formula & space group & system & method & result & measured \\
\hline
2H-YCuO$_{2}$ & - & - & r2SCAN+rVV10 & ΔH$_{f}$ -2.6 eV/atom & - \\
Co$_{5}$Ir$_{3}$P$_{4}$ & P-42m, No. 111 & - & PBE & ΔH$_{f}$ -0.5 eV/atom & - \\
HfO2: monoclinic HfO2 with 1 N and 1 Si added, and 1 O removed, in charge state +2, structure 67a237 & - & - & PBEsol & E − E$_{initial}$ -0.05 eV & - \\
CaPt & Pm-3m, No. 221 & (111)-oriented surface & r2SCAN+rVV10 & E$_{vac}$ − E$_{F}$ 3.5 eV & - \\
AlSb–AlAs alloy (7% AlAs) doped with Zn to 10^19 cm⁻³ and grown at 900 °C at anion share 0.7 & - & - & HSE (33% exact exchange) defect energies in mass action & log₁₀ of the valence-band hole concentration in cm⁻³ 19.00; supersaturation (μ − μ$_{sat}$) -0.622 eV & - \\
MgAl$_{2}$O$_{4}$ spinel & Fd-3m, No. 227 & - & a hybrid's calculation of manganese's light (HSE06 ΔSCF on r2SCAN+U's structure, scaled to measurement) & E(²E) of Mn⁴⁺ 1.88 eV & - \\
CdGa2O4 & Pnma & neutral O vacancy & r2SCAN & vacancy-induced change in total magnetic moment 0.00 Bohr magnetons & - \\
1T-TiS$_{2}$ & - & - & rev-vdW-DF2 & ΔH$_{f}$ -1.4 eV/atom & formation enthalpy -407.1 kJ/mol, or -1.406 eV/atom (hexagonal, 298 K) \\
Th$_{3}$O$_{4}$Se$_{2}$ & I4/mmm, No. 139 & (001)-oriented surface & the study of adsorption in HSE06 (starting from r2SCAN+rVV10's structures) & HSE06 adsorption energy of CO -0.41 eV & - \\
LaOsSi & P4/nmm, No. 129 & - & r2SCAN & average volume per atom 22 Å³/atom & - \\
NaCuO2 & C2/m & - & HSE06 & computed band gap 2.5 eV & - \\
K$_{2}$MgCl$_{4}$ & I4/mmm, No. 139 & - & r2SCAN & energy gain upon hole self-trapping 1.11 eV; hole polaron level above the VBM 3.01 eV & - \\